Formula	Space group	System	Functional	Remark	Result	measured
rhombohedral Ag<sub>2</sub>In(11-20) surface	R-3m	7.8 Å thin film	r2SCAN	-	workfunction 4.14 eV	-
rhombohedral Sc<sub>2</sub>GaAlO<sub>6</sub>	R3	neutral Al antisite on the Sc site (site 1 of 2), 40-atom host supercell	PBE	-	average nearest-neighbor outward relaxation at the defect site -0.121 angstrom; largest displacement of a host atom 0.157 angstrom	-
rhombohedral InGaNAs(11-20) surface	R3m	5.6 Å thin film	PET-MAD-S 1.6 (machine-learned potential)	-	surface energy 0.21 J/m^2	-
WTiO4	P21/c	-	PBEsol	-	minimum interatomic distance 1.965 angstrom	-
monoclinic AgCuO<sub>2</sub>(010) surface	C2/m	4.2 Å thin film	LDA	doubtful: it includes the strain energy of another functional's geometry	surface energy 1.83 J/m^2	-
trigonal Pd<sub>5</sub>AuAl<sub>9</sub>	P31m	distant dopant pair	PBE	-	DOS within ~0.4 eV of E<sub>F</sub> 0.226 states/eV per atom; pair interaction energy E<sub>int</sub> (negative values indicate attraction) 0.064 eV	-
tetragonal BaRh<sub>2</sub>AsP	I4mm	-	PBEsol	-	DOS within ~0.2 eV of E<sub>F</sub> 0.628 states/eV per atom	-
Li6CdBr8	Fm-3m	-	PBEsol	-	orientationally averaged electronic relative permittivity ε<sub>r</sub>,∞ 3.728	-
SiO2	I4/mcm	Sb substituting for Si, 1 in 8	HSE06@PBE	-	calculated maximum bandgap in the neighbourhood of the Fermi energy 3.051 eV; calculated energy of the lowest unoccupied state relative to the highest occupied state 1.450 eV; total spin moment m<sub>s</sub> of the cell 1 Bohr magnetons; largest single-site spin moment (m<sub>max</sub>) 0.242 Bohr magnetons	undoped SiO2 (phase not stated): band gap = 9.0 eV (indirect)
trigonal ScAgP<sub>2</sub>S<sub>6</sub>	P-31c	nanosheet, 1 ML	LDA	-	electron affinity (EA) 4.39 eV	-
trigonal In<sub>5</sub>GaAs<sub>5</sub>Sb	P3m1	neutral Ga antisite on the In site (site 5 of 5), 48-atom host supercell	HSE06+D3(BJ)-ATM	-	calculated energy of the lowest unoccupied state relative to the highest occupied state 0.000 eV	-
rock-salt strontium oxide(110) surface	Fm-3m	7.2 Å thin film	HSE06@PBE	-	calculated lowest direct bandgap 3.259 eV	bulk SrO (NaCl type, Fm-3m): smallest direct gap = 5.79 eV (single crystal, 2 K, direct gap at X point)
orthorhombic Ta2MoCN2(010) surface	Amm2	t_film = 4.5 Å	r2SCAN	-	workfunction 4.35 eV	-
monoclinic MgSn<sub>5</sub>O<sub>6</sub>	Cm	-	HSE06+D3(BJ)-ATM	-	calculated maximum bandgap in the neighbourhood of the Fermi energy 1.289 eV; calculated energy of the lowest unoccupied state relative to the highest occupied state 1.289 eV	-
VBr3	R-3	sheet, 2 layers	optB88-vdW	-	workfunction 5.65 eV	-
GaAlN2	P4/mmm	-	rSCAN	-	calculated E<sub>g</sub> 1.69 eV	-
monoclinic Mg<sub>2</sub>MnB<sub>6</sub>(001) surface	C2/m	6.1 Å thin film	PBEsol	-	workfunction 3.89 eV	-
hexagonal CoNi	P-6m2	-	LDA	-	DOS within ~0.2 eV of E<sub>F</sub> 1.090 states/eV per atom; avg. Fermi velocity v<sub>F</sub> 2.975 10⁵ m/s; spin polarization around the Fermi energy -70.71 %; largest single-site spin moment (m<sub>max</sub>) 1.565 Bohr magnetons	CoNi (Fm-3m): ordered moment = 1.8 μB (for Co, neutron diffraction)
rhombohedral In<sub>2</sub>SeS	R3m	nanosheet, 2L	r²SCAN+rVV10	doubtful	IP 6.02 eV	-
In4PAs3	P3m1	neutral As vacancy (site 2 of 3), 32-atom cell	PBE	doubtful	total spin moment m<sub>s</sub> of the cell 0.274 Bohr magnetons; largest single-site spin moment (m<sub>max</sub>) 0.022 Bohr magnetons	-
NaCl-type lutetium monoselenide(110) surface	-	5.9 Å thin film	PET-OMat-S (machine-learned potential)	-	surface energy 0.64 J/m^2	-
rhombohedral CsRbH<sub>2</sub>	R-3m	neutral Rb monovacancy, 28 atoms per supercell, pure elements as reference	r2SCAN	doubtful: it includes the strain energy of another functional's geometry	formation energy E<sub>f</sub> 2.96 eV	-
trigonal Sc<sub>5</sub>InN<sub>6</sub>	P-3m1	Sn atom occupying an In lattice site, 1/4 substitution	LDA	-	calculated energy of the lowest unoccupied state relative to the highest occupied state 0.000 eV	-
hexagonal NbWS<sub>2</sub>Se<sub>2</sub>	P-6m2	-	PBE+D3(BJ)	-	a-axis lattice constant 3.276 angstrom; lattice constant c 12.41 angstrom	-
cubic MgCd<sub>3</sub>	Pm-3m	-	PBE	-	atomic volume 22.1 Å^3/atom	MgCd3 (P63/mmc): volume = 21.22 Å³/atom (diffraction)
orthorhombic TiW(100) surface	Cmmm	6.3 Å thin film	MACE-MPA-0 (machine-learned potential)	-	surface energy 2.52 J/m^2	-
tetragonal SrCaF<sub>4</sub>	P4/mmm	neutral Sr monovacancy, 48 atoms per supercell, pure elements as reference	SevenNet-0 (machine-learned potential)	-	formation energy E<sub>f</sub> 12.12 eV	-
rock-salt BaS	Fm-3m	(110) surface, 9.1 Å film	r2SCAN	-	electron affinity (EA) 1.54 eV	BaS (cubic, Fm-3m): electron affinity = 0.84 eV (800 K)
cubic Li<sub>2</sub>PtSb	F-43m	neutral Sb monovacancy, 32 atoms per supercell, pure elements as reference	PBE	-	formation energy E<sub>f</sub> 1.46 eV	-
CoAgCu3	Imm2	(010) surface, 7.3 Å film	PBE	-	mean NN distance 2.537 angstrom; slab thickness between the outermost nuclei 5.783 angstrom; minimum interatomic distance 2.479 angstrom	-
Mo<sub>3</sub>SeS<sub>2</sub>Te<sub>3</sub>	-	nanosheet	rSCAN	doubtful	electron affinity (EA) 3.58 eV	-
Co3Pd2	C2/m	-	PBEsol	-	DOS within ~0.2 eV of E<sub>F</sub> 0.945 states/eV per atom; spin polarization around the Fermi energy -72.27 %; largest single-site spin moment (m<sub>max</sub>) 1.809 Bohr magnetons	-